DFT results

rev-vdW-DF2 run on BiSb3Te6 [Pm], sheet, 1 layer finished: heat of formation = -0.08 eV per atom
MACE-MPA-0 (machine-learned potential) run on CuAlSTe [Cc, #9], iodine on the tellurium site, 1 in 10 finished: substitutional energy = 0.26 eV
SevenNet-0+D3(BJ) (machine-learned potential) run on Cd2HgO3 [Cc, #9] finished: shear modulus (VRH average) = 32.90 GPa, E_Hill = 87.91 GPa, maximum zone-centre vibrational frequency of the computational cell = 494.3 1/cm, enthalpy of mixing ΔH_mix from the C2/c end members HgO and CdO = 18.24 meV per atom, ν (Hill average) = 0.336, polycrystalline longitudinal sound velocity = 3.790 km s⁻¹
r2SCAN-L run on Ti4TaNb3C8 [C2/m, #12] finished: DOS within ~0.4 eV of E_F = 0.316 states/eV per atom
PBEsol run on Zr3Zn3N [Fd-3m], Li substituting for Zn (6-fold site), 1 in 12 finished: DOS within ~0.4 eV of E_F = 0.692 states/eV per atom
OFR2 run on Nb6FeRh [Pm-3, #200], neutral niobium-on-rhodium antisite, 32-atom cell, from the pure elements (remark: doubtful: it includes the strain energy of another functional's geometry) finished: formation energy = 1.57 eV
HSE06 run on Li2IrSi3 [P6_3/mmc, #194] finished: DOS within ~0.4 eV of E_F = 0.212 states/eV per atom
r2SCAN run on Sc3Mo4 [I4/mmm, #139], (100) facet, 4.8 Å film finished: average distance from each atom to its closest neighbor = 2.606 Å, film thickness measured between the outermost atomic centers = 3.574 Å, minimum nearest-neighbour distance = 2.231 Å
r2SCAN+SOC run on Ta5Mo3 [P4/mmm], neutral Ta vacancy (site 3 of 3), 32-atom cell finished: DOS within ~0.4 eV of E_F = 0.926 states/eV per atom
DD-r2SCANH run on Pb3SSe2 [C2/c, #15], neutral selenium-on-lead antisite (site 2 of 2), 36-atom cell finished: calculated largest energy gap near the Fermi level = 0.788 eV, calculated E_LUMO − E_HOMO = 0.788 eV
PET-OMat-S (machine-learned potential) run on Y4Ru3Ni [I4/mmm, #139] finished: bulk elastic modulus = 102 GPa
PBEsol run on Ca3Ag2Al9 [C2/m, #12], tin on the aluminum site (8-fold site), 1 in 18 finished: DOS within ~0.4 eV of E_F = 0.323 states/eV per atom
HSE06 run on Sn3S5Se, phosphorus on the sulfur site (site 2 of 2) in a sheet, 1 in 20 (remark: doubtful) finished: ionization potential (IP) = 6.76 eV
BLYP run on SrCr2As2 [I4/mmm] (remark: not the ground state) finished: DOS within ~0.4 eV of E_F = 0.783 states/eV per atom, spin polarization near the Fermi level = -8.51 %, max. atomic spin moment m_s = 2.297 μ_B [expt.: ordered moment = 1.9 μB (for Cr, give or take 0.1, at 12 K, by neutron diffraction, on a polycrystal)]
r2SCAN run on TaNb7N12 [Pm, #6] finished: D_calc = 8.302 g/cm3, average distance from each atom to its closest neighbor = 2.119 Å, unit-cell parameter a = 8.132 Å, cell parameter along the b axis = 2.991 Å, unit-cell parameter c = 8.219 Å, lattice parameter β (conventional cell) = 90.55 deg
r2SCAN-L run on Zr5Te4 [I4/m], Ta substituting for Zr (12-fold site), 6.67% Ta finished: DOS within ~0.4 eV of E_F = 0.615 states/eV per atom
PBEsol run on In4GaAsSb4 [R3m, #160], (11-20) facet, 4.5 Å film finished: conduction band minimum below the vacuum level = 3.78 eV
rev-vdW-DF2 run on CoNb2Se6 [C2/m, #12] finished: DOS within ~0.4 eV of E_F = 0.693 states/eV per atom
PBEsol+DMFT run on NiVO4 [C2/m, #12], (001) facet, 18.0 Å film finished: calculated bandgap energy = 0.00 eV
r2SCAN run on Ba4Mg5Y [P4/mmm, #123] finished: DOS within ~0.2 eV of E_F = 0.801 states/eV per atom
r2SCAN run on La6Rh2CoAu [R3, #146], palladium on the rhodium site (next to 1 Au and 6 La), 1 in 8 finished: substitutional energy = 0.10 eV
PBEsol run on ZrScCo4Al2 [P4/mmm, #123] finished: enthalpy of mixing ΔH_mix from the Pm-3m end members ZrCo2Al and ScCo2Al = 3.103 meV per atom, ν (Hill average) = 0.317, polycrystalline longitudinal sound velocity = 6.037 km s⁻¹, transverse wave speed c_T in a polycrystalline solid = 3.125 km s⁻¹, θ_D^el = 440.7 K
PBEsol run on Ti3Ir2Ge3 [P-62m, #189], (10-10) facet, 6.1 Å film finished: work function φ = 4.54 eV
HSE06 run on Co2Zr3Si4 [C2/m, #12] finished: DOS within ~0.4 eV of E_F = 0.408 states/eV per atom